* PbF2 (P-62c): PBEsol ΔHf -2.31 eV per atom; vs experiment: PbF2 (phase not stated): formation enthalpy = -664 kJ/mol (298 K)
* CoLi₄O₄ (#63): HSE06 highest magnetic moment on any atom 3.12 μB, saturation magnetization 0.00 T, E(lowest non-FM order) − E(FM) -24 meV per magnetic atom
* Li3Mn2BeP3 (Imm2): r2SCAN+rVV10 mean atomic volume 15.2 Å^3/atom
* AuBiOBr₂ (#67): r2SCAN+rVV10 crystal density 8.22 g cm⁻³, E_coh 3.24 eV per atom
* SiC (Cmc21): HSE06 calculated direct band gap 3.83 eV; vs experiment: SiC (cubic, F-43m): smallest direct gap = 6.0 eV (300 K)
* LiCoAsO4 (C2): r2SCAN+U mean atomic volume 9.9 Å^3/atom
* Fe₂MnSe₄ (#16): r2SCAN magnetic moment per atom 0.00 μ_B/atom
* FeCsO₂ (#227): r2SCAN+rVV10 highest magnetic moment on any atom 3.43 μB, saturation magnetization 0.00 T, E(lowest non-FM order) − E(FM) -574 meV per magnetic atom; vs experiment: FeCsO2 (Pbca): ordered moment = 3.9 μB (for Fe, neutron powder diffraction)
* K2Au3Pb (P63/mmc): r2SCAN crystal density 9.43 g cm⁻³, decomposition energy ΔEd (compound minus competing phases) 96 meV atom⁻¹, E_coh 2.73 eV per atom, total density of states (TDOS) at EF 0.31 per eV per atom
* MnSr₂O₃F (#129): r2SCAN+U+rVV10 ΔHf -3.03 eV per atom
* Ga₆Fe₆Sc (#71): r2SCAN magnetic moment per atom 1.10 μ_B/atom
* Ba2AuAs (Fm-3m): PBE calculated direct band gap 0.82 eV